Compound & Symmetry & System & Theory & Remark & Result & experiment \\
\hline
chalcopyrite BeSnAs$_{2}$ & - & start: r²SCAN & GW (G₀W₀@r2SCAN) & - & computed VBM–CBM gap 1.53 eV & - \\
YOI & P4/nmm, No. 129 & - & r²SCAN & - & electronic dielectric permittivity ε$_{el}$ (r2SCAN meta-GGA) 4.38 & - \\
CeRuC2 & Cmcm & - & PBEsol, fully quasi-harmonic & - & fully quasi-harmonic average linear thermal expansivity at 300 K using the PBEsol functional 6.5 ×10⁻⁶ K⁻¹ & - \\
KNaTe & P6$_{3}$/mmc, No. 194 & - & r2SCAN+rVV10 & - & magnetic moment 0.00 μB/atom & - \\
CeCoSi$_{2}$ & Cmcm, No. 63 & - & r²SCAN & the magnetic order is undecided & magnetic moment 0.00 μB/atom & - \\
KZnSb & P6$_{3}$/mmc, No. 194 & - & a fit to the RPA's screening (on r2SCAN's bands) & - & range-separation parameter of the model dielectric function 1.10 Å⁻¹ & - \\
Li$_{2}$SnF$_{6}$ & P-31m, No. 162 & - & r²SCAN & - & magnetic moment 0.00 μB/atom & - \\
LiGaGe-type LiZnSb & - & - & r²SCAN & - & density 5.31 g cm⁻³; decomposition energy (negative if stable) -45 meV/atom; E$_{coh}$ 2.32 eV per atom & density 5.222 g/cm³ (GaGeLi type) \\
K$_{2}$NiF$_{6}$ & Fm-3m, No. 225 & - & r2SCAN+rVV10 & - & wavenumber of the lowest optical phonon at the Γ point 98 cm^-1; ω$_{max}$(Γ) with LO–TO splitting 691 cm^-1 & - \\
L21 ScPd$_{2}$Al & - & - & PBEsol, quasi-harmonic to first order & - & direction-averaged linear CTE at 300 K from PBEsol 13.7 ×10⁻⁶ K⁻¹; PBEsol mean coefficient of linear thermal expansion (CLTE) between 300 and 1000 K 14.3 ×10⁻⁶ K⁻¹; mode-averaged Grüneisen parameter at 300 K calculated with the PBEsol functional 2.32 & - \\
Heusler Ni$_{2}$HfAl & - & - & r²SCAN & - & volume per atom 13.8 Å^3/atom & - \\
Rh2ZnB2 & I4/mmm & - & linear response in PBEsol & - & electron-phonon coupling strength 0.17 & - \\
LiSiB & F-43m, No. 216 & - & r²SCAN & - & volume per atom 10.4 Å^3/atom & - \\
BaZnIn$_{3}$ & I4mm, No. 107 & - & r²SCAN & - & volume per atom 27.4 Å^3/atom & - \\
K$_{2}$Zn(CO$_{3}$)$_{2}$ & R-3m, No. 166 & - & HSE & - & computed direct gap E$_{g}$^dir 5.05 eV & - \\
ScOBr & C2/m, No. 12 & - & r2SCAN+D4 & - & volume per atom 19.8 Å^3/atom & ScOBr (Pmmn): volume 20.36 Å³/atom (293 K, diffraction) \\
K$_{3}$CoF$_{6}$ & Fm-3m, No. 225 & - & r²SCAN & - & volume per atom 15.7 Å^3/atom & - \\
MoPt$_{2}$Si$_{3}$ & Pmc2$_{1}$, No. 26 & - & r²SCAN & - & current spin polarization (I$_{maj}$ − I$_{min}$)/(I$_{maj}$ + I$_{min}$) 0.0 %; minimum plasma frequency over all directions 2.55 eV; largest plasma energy ħω_p along any direction 4.20 eV; ρλ product 25.0 10⁻¹⁶ Ω m²; ρ × λ (best axis) 19.5 10⁻¹⁶ Ω m²; ρ$_{0λ}$ along the worst transport axis 50.3 10⁻¹⁶ Ω m² & - \\
Mg$_{2}$Zn$_{3}$SeS$_{4}$ & I-4m2, No. 119 & - & r2SCAN's bands fitted to HSE06's (with spin-orbit coupling) & - & E$_{g}$ of the adopted band structure in HSE06 with spin-orbit interaction 3.47 eV & - \\
KCu2TaSe4 & Ama2 & - & r2SCAN+rVV10 & - & highest value of the Brillouin figure n⁷p²/(ρv) 1731 10⁻⁹ m² s/kg; pressure derivative of the average refractive index (dn/dP) 55.91 10⁻³ per GPa; stress-optical constant C$_{max}$ 34.6 per TPa; maximum acousto-optic figure of merit M$_{2}$ for longitudinal waves 183.37 10⁻¹⁵ s³/kg & - \\
LiZnP & P6$_{3}$mc, No. 186 & - & r²SCAN & - & largest eigenvalue of κ$_{lat}$ (r2SCAN, phonon BTE, T = 300 K) 5.50 W/m-K; phonon MFP at 50% of cumulative κ$_{L}$ at 300 K from the Boltzmann transport equation with r2SCAN 42.9 nm; average LTC at 300 K excluding isotope scattering, from r2SCAN Boltzmann transport calculations 5.57 W/m-K & - \\
LiSbF$_{6}$ & Fm-3m, No. 225 & - & r²SCAN & - & ΔE$_{f}$ -2.73 eV per atom & - \\
TaBeB & P-6m2, No. 187 & - & r²SCAN & - & ΔE$_{f}$ -0.73 eV per atom & - \\
cubic CsPbBr$_{3}$ & - & - & HSE & - & computed VBM–CBM gap 2.13 eV & - \\
WH$_{2}$ & Fm-3m, No. 225 & - & isotropic Eliashberg theory in r2SCAN & - & superconducting T$_{c}$ within the isotropic approximation to Eliashberg theory 12.1 K & - \\
BaAgP & P6$_{3}$/mmc, No. 194 & - & Boltzmann equation in r2SCAN & - & lattice thermal conductivity (κ$_{xx}$ + κ$_{yy}$ + κ$_{zz}$)/3 at 300 K (r2SCAN, BTE) 3.74 W/m-K; κ$_{ph}$ anisotropy (most conductive over least conductive direction) at T = 300 K in r2SCAN 1.1; lattice thermal conductivity along the least conductive direction at 300 K (r2SCAN) 3.65 W/m-K; mean phonon Γ/ω at 300 K (r2SCAN BTE) 1.4 % & - \\
ZnZrF6 & Fm-3m & - & r²SCAN & - & magnetic moment 0.00 μB/atom & - \\
La$_{3}$Ga & P6$_{3}$/mmc, No. 194 & - & GGA-PBE & - & minimum plasma frequency over all directions 2.99 eV; largest plasma energy ħω_p along any direction 3.62 eV; r.m.s. velocity on the Fermi surface 3.24 10⁵ m/s; ρλ product 14.5 10⁻¹⁶ Ω m²; ρ × λ (best axis) 13.1 10⁻¹⁶ Ω m²; ρ$_{0λ}$ along the worst transport axis 18.7 10⁻¹⁶ Ω m² & - \\
TlLuSe$_{2}$ & R-3m, No. 166 & - & r2SCAN+rVV10 & - & highest value of the Brillouin figure n⁷p²/(ρv) 1774.5 10⁻⁹ m² s/kg; pressure derivative of the average refractive index (dn/dP) 25.17 10⁻³ per GPa; stress-optical constant C$_{max}$ 34.9 per TPa; maximum acousto-optic figure of merit M$_{2}$ for longitudinal waves 61.97 10⁻¹⁵ s³/kg & - \\
scheelite-type BaMoO$_{4}$ & - & - & HSE & - & computed VBM–CBM gap 5.59 eV & optical gap 4.5 eV (scheelite, powder, ball-milled 5 h at 500 rpm, crystallite size 24 nm, UV-Vis absorption) \\
delta-NbH$_{2}$ & - & - & isotropic Eliashberg theory in r2SCAN & - & superconducting T$_{c}$ within the isotropic approximation to Eliashberg theory 1.0 K & - \\
Tl$_{2}$BeSiTe$_{4}$ & I-42m, No. 121 & - & r2SCAN+rVV10 & - & ΔE$_{f}$ -0.30 eV per atom & - \\